Calculated properties

At the r2SCAN+D3(BJ) level, rock-salt LiBr [Fm-3m] shows an average volume per atom of 19.7 A^3/atom. When LiBr (Fm-3m) is measured, the volume is 20.81 Å³/atom (diffraction).
At the DFT (PBE) level, RuO₂ (ruthenium dioxide) [P4₂/mnm] shows an average volume per atom of 10.7 A^3/atom. Experimentally, it has a volume of 10.45 Å³/atom (diffraction).
According to r2SCAN meta-GGA, C54 titanium disilicide (at 4 gigapascals) has an average volume per atom of 13.6 A^3/atom. As measured, TiSi2 (Fddd) at ambient pressure has a volume of 14.14 Å³/atom (diffraction).
At the DFT (PBEsol) level, Ca₂MgWO₆ (calcium magnesium tungstate) [Fm3̄m] shows an average volume per atom of 11.8 A^3/atom. In experiments on Ca2MgWO6 (P21/c), the volume is 11.60 Å³/atom (293 K, diffraction).
At the Stillinger-Weber (force field) level, cubic cadmium sulfide [F4̄3m] shows an average volume per atom of 24.8 A^3/atom. As measured, it has a volume of 24.81 Å³/atom (diffraction).
At the r2SCAN meta-GGA level, anti-CdI2-type silver subfluoride shows an average volume per atom of 14.8 A^3/atom. Measurements on it find a volume of 14.56 Å³/atom (diffraction).
According to DFT (PBE), zinc-blende cadmium telluride [F4̄3m] has an average volume per atom of 36.4 A^3/atom. In the lab, it shows a volume of 34.01 Å³/atom (diffraction).
According to PET-OMAD-S (machine-learned potential), half-Heusler HfPdSn has an average volume per atom of 20.7 A^3/atom. In experiments on it, the volume is 20.83 Å³/atom (diffraction).